First-principles data

Zn₃PAs in Cmme / HSE06 / computed band gap: 0.00 eV
ScSbSeTe₂ in P2₁/m / LDA / formation enthalpy: -0.82 eV/atom
ordered InP₀.₂₅As₀.₇₅ in Cmm2, +3.6% isotropic strain within the (100) plane / PBE / strain energy: 22.10 meV/atom / avg. in-plane stress (+ = tension): 3.340 GPa
Hf₂NbTi₃C₆ in C2/m / SCAN (remark: doubtful: it includes the strain energy of another functional's geometry) / formation enthalpy: -0.97 eV/atom
IrSi in P213 / PET-OMat-S (machine-learned potential) / bulk modulus: 237 GPa
GeBi₂SeTe₃, 2D form / HSE06@PBE (remark: doubtful) / electron affinity: 4.19 eV
Ca₂Sb in I4/mmm / PET-OMAD-S (machine-learned potential) / bulk modulus: 36 GPa
HfCo₆Ge₄Si₂ in P6̄m2 / LDA (VWN) / electronic density of states near the Fermi level (within about 0.4 eV): 0.677 states/eV per atom
Fe₂GaSb in P2₁, -0.8% isotropic strain within the (001) plane / SevenNet-0 (machine-learned potential) / strain energy: 0.764 meV/atom / avg. in-plane stress (+ = tension): -1.069 GPa
Mg₂Sc₂AlGaO₈ in Pm, +1.6% strain applied along the [100] axis / LDA / volume per atom: 10.8 Å³ per atom
Pd₂NiAg₂Cu₇ in Pmm2 / PBE / electronic density of states near the Fermi level (within about 0.4 eV): 0.425 states/eV per atom
BaWGe in P4/nmm / PBE / electronic density of states near the Fermi level (within about 0.2 eV): 0.436 states/eV per atom
MnCoNi2 in F-43m / PBEsol / theoretical density: 8.775 g/cm^3 / mean nearest-neighbour distance: 2.422 Å / cell length a: 5.594 Å / ⟨d⟩ from the Mn site to its 8 NNs: 2.422 Å
alpha-silicon nitride in P31c, +1.6% strain applied along the [0001] axis / LDA / computed band gap: 4.71 eV [observed: unstrained Si3N4 (P31c): optical gap 5.6 eV (powder, diffuse reflectance edge)]
ordered HgSe₀.₅S₀.₅ in P4̄m2, -2.4% isotropic strain within the (100) plane / LDA / volume per atom: 25.9 Å³ per atom
palladium diselenide in Pa3̄, -2.4% strain applied along the [110] axis / PET-OMAD-S (machine-learned potential) / strain energy: 1.944 meV/atom / uniaxial tensile stress (negative in compression): -1.433 GPa